With r2SCAN, we obtain for Na2CdO2 in Pnma a computed smallest direct gap of 0.98 eV.
Calculations on Tl3SbS4 in I-43m, cubic with HSE06 yield a computed smallest direct gap of 2.01 eV.
With HSE06, we obtain for alpha-InCuSe2 a computed smallest direct gap of 0.75 eV. In experiments on it, the band gap is 1.04 eV (chalcopyrite).
With HSE06, we obtain for LiNdSe2 in P-3m1 (remark: 4f levels left out) a computed smallest direct gap of 2.60 eV.
With HSE06, we obtain for CsAlI4 in I-4 a computed smallest direct gap of 4.83 eV.
With PBE, we obtain for MgBeSi2N4 in I-4 a computed smallest direct gap of 3.53 eV.
With HSE06, we obtain for ZnY2BaO5 in Pnma, orthorhombic a computed smallest direct gap of 4.71 eV.
Calculations on Hf(AsO4)Cl in P4/nmm with HSE06 yield a computed smallest direct gap of 6.13 eV.
Calculations on Cs3(NO2)2(N3) in Imm2 with HSE06 yield a computed smallest direct gap of 4.48 eV, a mass per unit volume of 2.79 g cm⁻³ and a decomposition energy ΔE_d (compound minus competing phases) of 44 meV/atom.
Calculations on CrVO4 in I41md with r2SCAN yield a computed smallest direct gap of 0.23 eV.
Calculations on RbTlBr3 in P-1 with HSE06 yield a computed smallest direct gap of 2.91 eV.
With HSE06+D3, we obtain for KOH·H2O in P21, monoclinic a computed smallest direct gap of 6.39 eV and a decomposition energy ΔE_d (compound minus competing phases) of 16 meV/atom.
With HSE06, we obtain for Lu2Pm4O9 in C2/m, monoclinic (remark: 4f levels left out) a computed smallest direct gap of 5.24 eV.
Calculations on CrCl3 in Pm-3m with PBE yield a computed smallest direct gap of 0.48 eV. As measured, CrCl3 (monoclinic layered, C2/m) has an optical gap of 3.1 eV (optical transmission).
Calculations on PdCdO2 in Pmna, orthorhombic with r²SCANh yield a computed smallest direct gap of 2.27 eV, a mass per unit volume of 7.50 g cm⁻³ and a decomposition energy ΔE_d (compound minus competing phases) of 49 meV/atom.
With r²SCANh, we obtain for InBa2KO4 in I-42m, tetragonal a computed smallest direct gap of 4.07 eV and a mass per unit volume of 5.69 g cm⁻³.
With HSE06, we obtain for LBO (LiB3O5) a computed smallest direct gap of 8.32 eV and a mass per unit volume of 2.47 g cm⁻³. In experiments on it, the band gap is 7.75 eV (298 K, direct) and the density is 2.47 g/cm³ (single crystal).
With HSE06, we obtain for RbGeH3 in R3m a computed smallest direct gap of 2.67 eV.
With HSE06, we obtain for PtRb2I6 in Fm-3m, cubic a computed smallest direct gap of 1.21 eV. In experiments on it, the band gap is 1.33 eV (powder).
Calculations on Mn4O11As2 in P-1, triclinic with r²SCAN+U+rVV10 yield a computed smallest direct gap of 1.43 eV.
Calculations on LiAl2RuO6 in R3 with r2SCAN yield a computed smallest direct gap of 1.29 eV.
Calculations on CdLiCsSe2 in I-4m2, tetragonal with HSE06 yield a computed smallest direct gap of 2.62 eV.
Calculations on Y2NbSiN5 in P4/nmm with HSE06 yield a computed smallest direct gap of 2.35 eV and a mass per unit volume of 5.19 g cm⁻³.
With HSE06, we obtain for ScCs3F6 in P21/c, monoclinic a computed smallest direct gap of 8.60 eV.